DFT results

Crystal  Symmetry  System  experiment  Method  Result
Mg2TeSe  R3m, no. 160  point defect Cu_i  -  the study of a defect (r2SCAN+rVV10, against HSE06's band edges, with one trapped carrier's self-interaction removed)  energy of formation of the defect with the Fermi energy at the gap centre, in the growth limit that favours it 1.02 eV; interstitial formation energy at mid-gap (elemental reference) 1.02 eV
Pt4SeS3  P-4m2, no. 115  face: (1 0 2), atoms: as cut  -  a search for surface states (r2SCAN)  calculated part of the energy gap Eg taken up by surface states 0.23 eV; calculated energy by which filled surface states extend into the bandgap 0.23 eV; calculated band gap narrowing due to unoccupied surface states 0.00 eV
MnFe4Ga (01-11) surface  P3m1, no. 156  -  -  r2SCAN  surface energy γ 1.9 J m-2
C15 CaIr2 (111) surface  -  -  -  r2SCAN  workfunction 2.6 eV
Na3Fe5O9  C2/c, no. 15  -  -  a learned potential, on slabs that it relaxed and DFT didn't  weighted surface energy ⟨γ⟩ from the Wulff construction (slabs optimised with an ML potential, not with DFT) 1.02 J m-2; area fraction of the dominant facet family in the Wulff shape (MLIP-relaxed slabs, no DFT relaxation) 24 %; equilibrium morphology flatness from MLFF-optimised slabs without DFT re-optimisation 1.34; equilibrium morphology elongation (slabs optimised with an ML potential, not with DFT) 1.16; sphericity Ψ of the Wulff construction from slabs optimized with a machine-learned interatomic potential and not with DFT 0.91
Ba3MgSi2O8  P-3  (10-10) surface  -  r2SCAN  surface energy γ 0.9 J m-2
BiInSe3  R3m, no. 160  -  BiInSe3 (alloy, R-3m): band gap = 0.85 eV (film, optical)  HSE06  calculated lowest direct bandgap 1.09 eV; bandgap calculated with spin–orbit coupling (SOC) 0.50 eV
BaIn6  I4/mmm, no. 139  -  -  r2SCAN  magnetic moment 0.0 μ_B/atom